epsilon-iron, -1.5% (11-20) biaxial strain / LDA / softest optical mode frequency at q = 0 (negative if unstable) 262.4 1/cm
Au2BaInZn in #22 / r²SCAN / computed Eg 0.0 eV
ordered Cu2ZnSiSe0.5S3.5 in #6 / r²SCAN+rVV10+SOC (remark: doubtful: it includes the strain energy of another functional's geometry) / formation energy -0.7 eV/atom
ordered Na0.5Li0.5AuF4 in #12, +3.6% (001) biaxial strain / r²SCAN (remark: doubtful: two programs disagree under PBEsol) / softest optical mode frequency at q = 0 (negative if unstable) -96.20 1/cm
Mg4ZnSe5 in I-4m2 / WC / Voigt–Reuss–Hill shear modulus 16.92 GPa / Young's modulus E in the Hill approximation 45.89 GPa / elastic constant C11 81.75 GPa / elastic constant C12 30.62 GPa / elastic constant C13 46.34 GPa
C4MoTa2V in #160 / LDA / computed Eg 0.0 eV
MgSe3Zn2 in #115 / r²SCAN (remark: without LO-TO splitting) / maximum zone-center phonon frequency (no LO-TO splitting) 347 1/cm
KLuO2 in #194 / MACE-MPA-0 (machine-learned potential) / formation energy -3.0 eV/atom
Ga2Te5 (digallium pentatelluride) in #87 / HSE06 / computed smallest direct gap 1.707 eV; vs expt.: Ga2Te5 (I4/m): smallest direct gap 1.36 eV (film, optical absorption corrected for scattering)
AgAuBeS4Si in #82 / PBEsol (remark: doubtful) / harmonic mean of the directional hole effective masses 0.902 m_0
AuCaP in #63 / r²SCAN+SOC / average volume per atom 21 Å^3/atom; vs expt.: AuCaP (P63/mmc): volume 20.47 Å³/atom (diffraction)
CN2RuTa2 in #6 / HSE03+SOC / average volume per atom 11 Å^3/atom
Co3TaTi4 in #123, +1.6% uniaxial deformation along [110] / PBEsol / softest optical mode frequency at q = 0 (negative if unstable) 64.73 1/cm
Br6CaCdCs2 in #225 / PET-MAD-S 1.6 (machine-learned potential) / longitudinal acoustic velocity (polycrystalline average) 3.060 km s⁻¹ / speed of sound (shear waves, polycrystal) 1.682 km s⁻¹ / Debye temperature derived from elastic moduli 169.9 K
Al4Cu3Ru in #123 / MACE-MPA-0 (machine-learned potential) / average volume per atom 13 Å^3/atom
Al2MoZn in #139 / r²SCAN / average volume per atom 15 Å^3/atom